{"compound": "GaAlN2", "space_group": "R-3m, #166", "system": "on the lattice of ScAlN2", "method": "rev-vdW-DF2", "remark": "without LO-TO splitting", "highest optical phonon frequency at Γ [cm⁻¹]": 589}
{"compound": "cubic barium metastannate", "space_group": "Pm-3m, #221", "system": "-2.4% biaxial strain in the (110) plane", "method": "DFT-PBE", "remark": "without LO-TO splitting", "highest optical phonon frequency at Γ [cm⁻¹]": 664, "measured": "BaSnO3 (cubic perovskite, Pm-3m): highest zone-centre phonon = 723 cm⁻¹ (single crystal, LO3 mode, flux-grown, far-IR spectroscopy)"}
{"compound": "SrGaSiH", "space_group": "P3m1, #156", "method": "DFT-r2SCAN", "remark": "without LO-TO splitting", "highest optical phonon frequency at Γ [cm⁻¹]": 1164}
{"compound": "TiNbAl4", "space_group": "P2", "method": "PET-MAD-S 1.6 (machine-learned potential)", "remark": "without LO-TO splitting", "highest optical phonon frequency at Γ [cm⁻¹]": 354}
{"compound": "CeLaZn4", "space_group": "Imm2, #44", "method": "MACE-MPA-0 (machine-learned potential)", "remark": "without LO-TO splitting", "highest optical phonon frequency at Γ [cm⁻¹]": 155}
{"compound": "wurtzite beryllium monoxide", "space_group": "P63mc, #186", "system": "-3% uniaxial strain along [0001]", "method": "DFT-PBEsol", "remark": "without LO-TO splitting", "highest optical phonon frequency at Γ [cm⁻¹]": 882, "measured": "unstrained BeO (bromellite, P63mc): highest zone-centre phonon = 1097 cm⁻¹ (Raman)"}
{"compound": "La2CuP2Se", "space_group": "P-6m2", "method": "MACE-MPA-0 (machine-learned potential)", "remark": "without LO-TO splitting", "highest optical phonon frequency at Γ [cm⁻¹]": 429}
{"compound": "rock-salt columbium carbide", "space_group": "Fm-3m, #225", "method": "DFT-PBE", "remark": "without LO-TO splitting", "highest optical phonon frequency at Γ [cm⁻¹]": 517, "measured": "zone-centre TO phonon = 17 THz (zone-centre optical mode, TO and LO not distinguished)"}
{"compound": "Zr2CN", "space_group": "P4/mmm, #123", "system": "+3% uniaxial strain along [001], other dimensions held", "method": "MACE-MPA-0 (machine-learned potential)", "remark": "without LO-TO splitting", "highest optical phonon frequency at Γ [cm⁻¹]": 386}
{"compound": "cubic barium zirconium oxide", "system": "+1.2% biaxial strain in the (110) plane", "method": "DFT-PBE", "remark": "without LO-TO splitting", "highest optical phonon frequency at Γ [cm⁻¹]": 464, "measured": "unstrained BaZrO3 (cubic perovskite, Pm-3m): highest zone-centre phonon = 516 cm⁻¹ (single crystal, infrared reflectivity with Kramers-Kronig analysis)"}
{"compound": "InGaAsBi", "space_group": "Pmm2, #25", "system": "on the lattice of InGaAsSb", "method": "DFT-PBE", "remark": "doubtful: differences from other cells or methods may come from unequal k-meshes, smearings or other settings; without LO-TO splitting", "highest optical phonon frequency at Γ [cm⁻¹]": 212}
{"compound": "WMo3N4", "space_group": "P-6m2", "method": "DFT-PBEsol", "remark": "without LO-TO splitting", "highest optical phonon frequency at Γ [cm⁻¹]": 628}